Q: What does PBEsol give for ordered GaSe₀.₅S₀.₅ [P2/m, no. 10] (+1% [010] uniaxial strain)?
A: The a is 4.489 angstrom, the lattice parameter b is 3.795 angstrom, the length of lattice vector c is 9.918 angstrom, the theoretical density is 4.925 g/cc, the avg. NN distance r_NN is 2.395 angstrom and the minimum distance from Ga to its nearest neighbors is 2.366 angstrom.

Q: What does HSE06+D3 give for C₄Br₂F₆Te [C2/c, no. 15] (pressure: 4.5 GPa)?
A: The a is 8.947 angstrom, the lattice parameter b is 9.976 angstrom, the length of lattice vector c is 8.917 angstrom, the theoretical density is 3.866 g/cc, the avg. NN distance r_NN is 1.578 angstrom and the minimum distance from F to its nearest neighbors is 1.305 angstrom.

Task: estimate the r2SCAN result for LaYCu4Si4 [Cmmm].
Answer: a 5.751 angstrom, lattice parameter b 9.890 angstrom, length of lattice vector c 5.738 angstrom, theoretical density 6.048 g/cc and avg. NN distance r_NN 2.535 angstrom

Task: estimate the r2SCAN result for PtCr [Pmma, no. 51].
Answer: a 4.422 angstrom, lattice parameter b 2.754 angstrom, length of lattice vector c 4.765 angstrom, theoretical density 14.14 g/cc, avg. NN distance r_NN 2.688 angstrom and minimum distance from Pt to its nearest neighbors 2.688 angstrom

Task: estimate the r2SCAN result for CuPt₅P [P4/mmm, no. 123] ((001)-plane biaxial strain: +0.75%).
Answer: a 3.901 angstrom, length of lattice vector c 6.881 angstrom, theoretical density 16.97 g/cc, avg. NN distance r_NN 2.525 angstrom, minimum distance from Cu to its nearest neighbors 2.758 angstrom and longest Cu–neighbour distance in the first coordination sphere 2.786 angstrom

Task: estimate the r2SCAN result for LaPdAuSn2 [P4/nmm] (+0.75% uniaxial strain along [110]).
Answer: a 4.678 angstrom, length of lattice vector c 10.76 angstrom, theoretical density 9.588 g/cc, avg. NN distance r_NN 2.821 angstrom, minimum distance from Pd to its nearest neighbors 2.587 angstrom and longest Pd–neighbour distance in the first coordination sphere 2.675 angstrom

Task: estimate the PBEsol result for ordered Ge₀.₇₅Si₀.₂₅ [Imm2, no. 44].
Answer: a 3.964 angstrom, lattice parameter b 13.05 angstrom, length of lattice vector c 6.847 angstrom, theoretical density 4.611 g/cc and avg. NN distance r_NN 2.413 angstrom

Task: estimate the PBEsol result for NiPtCoFe [P2/m, no. 10].
Answer: a 4.343 angstrom, lattice parameter b 2.634 angstrom, length of lattice vector c 4.401 angstrom, theoretical density 12.76 g/cc, avg. NN distance r_NN 2.539 angstrom and angle β between the conventional lattice vectors a and c 107.7 deg

Task: estimate the HSE06+D3 result for C7H4BrNS [P21].
Answer: a 4.023 angstrom, lattice parameter b 9.703 angstrom, length of lattice vector c 9.521 angstrom, theoretical density 1.930 g/cc, avg. NN distance r_NN 1.255 angstrom and angle β between the conventional lattice vectors a and c 97.47 deg

Task: estimate the r2SCAN result for SnPd₃ [Fm-3m, no. 225].
Answer: a 6.368 angstrom, theoretical density 11.26 g/cc and avg. NN distance r_NN 2.758 angstrom

Q: What does r2SCAN give for Zn₅CdMgO₇ [R3m, no. 160] (pressure: 2.5 GPa)?
A: The a is 3.241 angstrom, the length of lattice vector c is 56.43 angstrom, the theoretical density is 5.586 g/cc, the avg. NN distance r_NN is 1.968 angstrom, the minimum distance from Cd to its nearest neighbors is 2.146 angstrom and the longest Cd–neighbour distance in the first coordination sphere is 2.193 angstrom.

Q: What does HSE06 give for ZnBe₃Te₃S [R3m, no. 160]?
A: The a is 7.870 angstrom, the length of lattice vector c is 9.692 angstrom, the theoretical density is 4.862 g/cc and the avg. NN distance r_NN is 2.309 angstrom.

Q: What does PBEsol give for ordered ZnSe₀.₂Te₀.₈ [I-4, no. 82]?
A: The a is 9.458 angstrom, the length of lattice vector c is 5.981 angstrom, the theoretical density is 5.688 g/cc and the avg. NN distance r_NN is 2.540 angstrom.

Experiment gives NbPdSi (Pnma) a = 6.43, b = 3.767, c = 7.444 Å (Guinier powder X-ray diffraction, on the paper's own axes).
Task: estimate the r2SCAN result for NbPdSi [Pnma] (+1% biaxial strain in the (001) plane).
Answer: a 6.529 angstrom, lattice parameter b 3.789 angstrom, length of lattice vector c 7.387 angstrom, theoretical density 8.266 g/cc, avg. NN distance r_NN 2.505 angstrom and minimum distance from Pd to its nearest neighbors 2.414 angstrom

Q: What does HSE06+D3 give for CSe₂ [P4₂/mnm, no. 136] (initial structure: P42/mnm)?
A: The a is 5.796 angstrom, the length of lattice vector c is 6.365 angstrom, the theoretical density is 2.639 g/cc, the avg. NN distance r_NN is 1.686 angstrom and the shortest C nearest-neighbor distance is 1.686 angstrom.

Q: What does r2SCAN give for Bi₄Ga₄CdSe [R3m, no. 160]?
A: The a is 4.474 angstrom, the length of lattice vector c is 54.47 angstrom, the theoretical density is 6.891 g/cc, the avg. NN distance r_NN is 2.685 angstrom, the minimum distance from Se to its nearest neighbors is 2.464 angstrom and the longest Se–neighbour distance in the first coordination sphere is 2.741 angstrom.